Computed values

BaMg2Ge2 [I4/mmm], Sn substituting for Mg, 1 in 10
functional: MS2
remark: doubtful: it includes the strain energy of another functional's geometry
energy of substitution: 0.54 eV

Ti₅Se₄ (titanium selenide) [I4/m, no. 87], (101)-oriented surface, 6.5 Å film
functional: HSE06
workfunction: 3.48 eV

brookite TiO2 [Pbca], (010) surface, 9.2 Å film
functional: PBEsol
electron affinity χ: 5.31 eV
experiment: TiO2 (phase not stated): electron affinity 4 eV

CaZrF₆ (calcium zirconium fluoride) [Cmme, no. 67], neutral Ca vacancy defect, 32-atom cell
functional: r2SCAN
total spin magnetic moment of the cell: 2 μB
maximum local spin moment: 0.473 μB

MgPd₅Zn₂ intermetallic [I4/mmm, no. 139], (100)-oriented surface, 4.1 Å film
functional: HSE06
remark: doubtful: it includes the strain energy of another functional's geometry
surface formation energy: 1.33 J/m^2

L21 Co₂FeSi
functional: PBEsol
near-Fermi-level density of states (DOS, window half-width ≈ 0.4 eV): 1.119 states/eV per atom
spin polarization ratio near the Fermi energy: -66.83 %
maximum local spin moment: 2.723 μB
experiment: ordered moment 2.6 μB (L2_1 full Heusler, for Fe, 300 K, XMCD at L2)

wolframite-type GaTaO₄, substitutional Re on the Ta site, 1 in 4
functional: SOGGA
total spin magnetic moment of the cell: 2 μB
maximum local spin moment: 1.442 μB

Rh7Co [Fm-3m], neutral Co-on-Rh antisite (next to 2 Co and 10 Rh), 32-atom cell
functional: PBEsol
remark: not the ground state; doubtful
total spin magnetic moment of the cell: 13.73 μB

Er₂Zr₂O₇ (erbium zirconium oxide) [C2/m, no. 12]
functional: r2SCAN
remark: doubtful
mh* (harmonic average over directions): 8.136 m₀

Ba1 H2 O14 P4 Si1 [P-1, no. 2], substitutional N on the O site (site 5 of 7), 7.14% N
functional: PBEsol
total spin magnetic moment of the cell: 1 μB

Nb₁₀Mo intermetallic [C2/m, no. 12], (001)-oriented surface, 18.5 Å film
functional: PBEsol
theoretical bandgap energy: 0.00 eV

SnGe₂ (tin germanide) [Cm, no. 8], substitutional Sb on the Ge site (site 6 of 8), 1 in 24
functional: HSE03
near-Fermi-level density of states (DOS, window half-width ≈ 0.4 eV): 0.161 states/eV per atom

YScN₂ (yttrium scandium nitride) [C2/m, no. 12], neutral N vacancy defect (next to 1 Sc and 5 Y), 32-atom cell
functional: r2SCAN
mean outward relaxation of the nearest neighbours around the defect: 0.073 Å
maximum atomic displacement in the host lattice: 0.106 Å

BaCrS₂ (barium chromium sulfide) [P4/nmm, no. 129], (100)-oriented surface, 11.4 Å film
functional: SevenNet-0 (machine-learned potential)
surface formation energy: 0.45 J/m^2

In2GaP2Sb [Cm], Mg substituting for In (next to 3 P and 1 Sb), 1 in 12
functional: HSE06
theoretical max. energy gap near EF: 0.456 eV
theoretical E_LUMO − E_HOMO: 0.000 eV

U2N2Te [I4/mmm], (101) surface, 7.3 Å film
functional: r2SCAN
workfunction: 2.36 eV

Mg₄NiCu intermetallic [P4/mcc, no. 124], substitutional Li on the Mg site, 6.25% Li
functional: HSE06
near-Fermi-level density of states (DOS, window half-width ≈ 0.4 eV): 0.314 states/eV per atom

Mg₅TiIr₆ intermetallic, slab model of the (001) surface, about 13 Å thick ({110} on the underlying cubic axes)
functional: HSE06
theoretical bandgap energy: 0.00 eV

chalcopyrite CdSnP₂ [I-42d, no. 122], substitutional Re on the Cd site, 1 in 10
functional: LAK
remark: doubtful: the moment doesn't fit the electron count, so bands are partly filled on this k-mesh
theoretical max. energy gap near EF: 0.669 eV
theoretical E_LUMO − E_HOMO: 0.000 eV
experiment: undoped CdSnP2 (I-42d): band gap 1.16 eV (300 K, reflectance spectra)

Cd5 Hg1 S2 Te4 [P3m1, no. 156], substitutional Bi on the Te site (site 4 of 4), 1 in 12
functional: PBEsol
remark: doubtful: the moment doesn't fit the electron count, so bands are partly filled on this k-mesh
theoretical E_LUMO − E_HOMO: 0.000 eV

Cu1 Ga1 O3 S1 Sr2(100) slab [P4/nmm, no. 129], 7.7 Å film
functional: HSE06
remark: doubtful: it includes the strain energy of another functional's geometry
surface formation energy: 0.88 J/m^2

W3S4Te2 [Cm], sheet, 2 layers
functional: rVV10
remark: doubtful
ionization potential (IP): 3.69 eV

Ni₂CuSb (nickel copper antimonide) [Fm-3m, no. 225], (110)-oriented surface, 4.2 Å film
functional: MS-B86bl
near-Fermi-level density of states (DOS, window half-width ≈ 0.2 eV): 0.857 states/eV per atom

As1 B1 O5 Pb1 [P3₁, no. 144], neutral B self-interstitial, 24-atom cell
functional: PBEsol
total spin magnetic moment of the cell: 1 μB
maximum local spin moment: 0.259 μB

CaScB₄ (calcium scandium boride) [P6/mmm, no. 191], (11-20)-oriented surface, 4.8 Å film
functional: HSE06
remark: doubtful: it includes the strain energy of another functional's geometry
surface formation energy: 2.45 J/m^2

YAl [Cmcm]
functional: rev-vdW-DF2
near-Fermi-level density of states (DOS, window half-width ≈ 0.2 eV): 1.172 states/eV per atom
average Fermi velocity: 2.703 10⁵ m/s

scheelite-type BaWO4 [I41/a], Ga substituting for W, 1 in 4
functional: r2SCAN
lattice parameter a: 5.657 Å
c-axis length: 12.74 Å
mean distance between the dopant and its 4 nearest neighbours: 1.847 Å
change in average atomic volume: 0.744 %

Co₅Ag₃ intermetallic [P3m1, no. 156], substitutional Au on the Ag site (site 2 of 3), 8.33% Au
functional: PBEsol
near-Fermi-level density of states (DOS, window half-width ≈ 0.4 eV): 0.914 states/eV per atom
spin polarization ratio near the Fermi energy: -65.01 %
total spin magnetic moment of the cell: 33.1 μB
maximum local spin moment: 1.753 μB

Ca₂YAg intermetallic [P4mm, no. 99]
functional: HSE06
theoretical bandgap energy: 0.00 eV

Br2 Li5 N1 [Immm, no. 71], neutral antisite Br on the N sublattice, 40-atom cell, from the pure elements
functional: LDA
remark: doubtful: it includes the strain energy of another functional's geometry
defect formation enthalpy ΔHf: 1.41 eV

ZnIn2SSe3 [P1], I substituting for Se (site 2 of 3), 1 in 15
functional: r2SCAN
energy of substitution: 1.46 eV

Ti₃Co₂Cu intermetallic, slab model of the (110) surface, about 8 Å thick, with Ru for the outermost Co
functional: r2SCAN
near-Fermi-level density of states (DOS, window half-width ≈ 0.2 eV): 0.751 states/eV per atom